formula; symmetry; case; theory; remark; result; lab value
HgCdMgS₃; Imm2; (010) surface, 4.1 Å thick film; MS-PBEl; -; computed E_g^dir 2.192 eV; -
Zr₂N₂O; C2/m; (010) surface, 8.5 Å thick film; LDA; doubtful: it includes the strain energy of another functional's geometry; surface energy 1.47 J m⁻²; -
Co₃Cr; -; thin film exposing the (0001) face, with a thickness of about 8 Å; PBEsol+DMFT; -; computed band gap E_g 0.00 eV; -
AlNiRuNb; I-4m2; -; PBEsol; -; heat of formation -0.44 eV atom⁻¹; -
silver aluminum sulfide (AgAlS₂); P3m1; silver-site chromium, 1 of 9 replaced; r2SCAN+rVV10; doubtful: it includes the strain energy of another functional's geometry; substitutional energy 0.08 eV; -
Ge₆SSeTe₄; P1; neutral vacant tellurium site (site 1 of 4), 24-atom supercell, elemental reference states; r2SCAN+rVV10+SOC; doubtful: it includes the strain energy of another functional's geometry; formation enthalpy 2.22 eV; -
SnInCu; -; thin film exposing the (101) face, film thickness ~11 Å, {111}-oriented with respect to the parent cubic axes, Au in place of the outermost In; HSE06; -; density of states N(E) averaged over approximately E_F ± 0.2 eV 0.403 states/eV per atom; -
NiPdCo₄; P-6m2; -; r2SCAN; -; lowest optical phonon frequency at Γ (imaginary shown as negative) 72.50 cm⁻¹; -
ordered Mg₀.₄Cd₀.₆Te; R3m; -; r2SCAN; -; heat of formation -0.76 eV atom⁻¹; -
FeRuMgP₂; I-4m2; ruthenium-site cobalt, 1 of 5 replaced; PET-OMat-S (machine-learned potential); -; substitutional energy -0.01 eV; -
Cu₂AuMg; I4/mmm; (100) surface, 3.9 Å thick film; PBEsol; -; surface energy 1.32 J m⁻²; -
Sc8CN3S3; R-3m; neutral C-on-N antisite, 60-atom cell; AM05; -; density of states N(E) averaged over approximately E_F ± 0.4 eV 0.362 states/eV per atom; -
TaPd9Sb2; P4/mmm; Zn substituting for Pd (site 1 of 4), 11.1% Zn; LDA; -; density of states N(E) averaged over approximately E_F ± 0.4 eV 0.833 states/eV per atom; -
antiferrodistortive strontium titanate; -; strontium-site ruthenium, 1 of 8 replaced; HSEsol; doubtful; computed widest gap in the density of states around E_F 2.065 eV; SrTiO3 (perovskite, I4/mcm): band gap = 3.25 eV (single crystal, 8 K, time-gated photoluminescence)
Mo2AsP; P-6m2; neutral Mo-on-As antisite, 36-atom cell, from the pure elements; PBEsol; -; formation enthalpy 3.94 eV; -
Ti₃AsSe₃; P6₃/m; -; PBEsol; -; density of states N(E) averaged over approximately E_F ± 0.4 eV 0.652 states/eV per atom; -
HfWSi2C4; P3m1; -; PET-MAD-S 1.6 (machine-learned potential); -; atomic volume 12.3 Å3/atom; -
K2Al2O3F2; C2/m; S substituting for O (4-fold site), 1 in 12; MACE-MPA-0+D3(BJ) (machine-learned potential); -; substitutional energy 3.22 eV; -
Bi₂Rh₂Sr; P2₁/m; -; r2SCAN; -; heat of formation -0.47 eV atom⁻¹; -
NiCdCs₂F₆; Fm-3m; -; r2SCAN+rVV10; not the ground state; maximum atom-resolved spin moment 1.760 μB; -
Cu5Sn; F-43m; -; PBEsol; -; density of states N(E) averaged over approximately E_F ± 0.4 eV 0.387 states/eV per atom; -
Cu₂CaO₃; Pmmn; (100) surface, 8.1 Å thick film; HSE06; -; computed band gap E_g 0.85 eV; -
SrNa₂O₂; P-3m1; -; r2SCANh; -; "computed widest gap in the density of states around E_F 4.163 eV; computed energy of the lowest unoccupied state relative to the highest occupied state 4.163 eV"; -
MgKRbH₄; I4mm; (100) surface, 4.1 Å thick film; LDA; doubtful: it includes the strain energy of another functional's geometry; surface energy 0.43 J m⁻²; -
RbSeS₂; P1; -; r2SCAN; doubtful: it relaxed to a cell whose proportions differ from the given one's by over 8%; "harmonic mean of the directional hole effective masses 0.910 m0; Voigt–Reuss–Hill shear modulus 4.44 GPa; polycrystalline Young's modulus (Hill) 11.19 GPa; Poisson's ratio ν_H in the Hill approximation 0.261; longitudinal wave velocity of the polycrystalline aggregate 2.143 km/s; aggregate shear-wave velocity V_S 1.220 km/s"; -
Pd₇V₅; C2/m; (100) surface, 4.1 Å thick film; HSE06; doubtful: the cells may be in different spin or electronic states, so their differences needn't come from the stated change; electron work function 4.13 eV; -
Cu₃Au₁₃; Amm2; neutral vacant gold site (site 5 of 7), 32-atom supercell, Au-rich conditions; PBEsol; -; formation enthalpy 0.88 eV; -
GaCuRhTa; F-43m; neutral antisite tantalum on the gallium sublattice, supercell of 32 atoms; HSE06; -; computed energy of the lowest unoccupied state relative to the highest occupied state 0.000 eV; -
Ta5Mo; C2/m; (100) surface, 4.9 Å film; EAM (force field); -; surface energy 2.48 J m⁻²; -
ZrSSe; Cmc21; -; r2SCAN+D3(BJ); -; "unit-cell parameter a 3.729 Å; b lattice parameter 6.457 Å; unit cell dimension c 12.17 Å; density 4.583 g/cm³; mean NN distance 2.604 Å; average distance from Zr to its 6 nearest neighbors 2.626 Å"; -
ordered GaP₀.₅Sb₀.₅; I-42d; -; PBEsol; -; atomic volume 23.9 Å3/atom; -
pyrite-type tin dioxide; -; tin-site iridium, 1 of 8 replaced; r2SCAN; -; "computed widest gap in the density of states around E_F 0.520 eV; computed energy of the lowest unoccupied state relative to the highest occupied state 0.000 eV"; undoped SnO2 (rutile, P42/mnm): band gap = 3.8 eV (powder, UV-vis-NIR diffuse reflectance)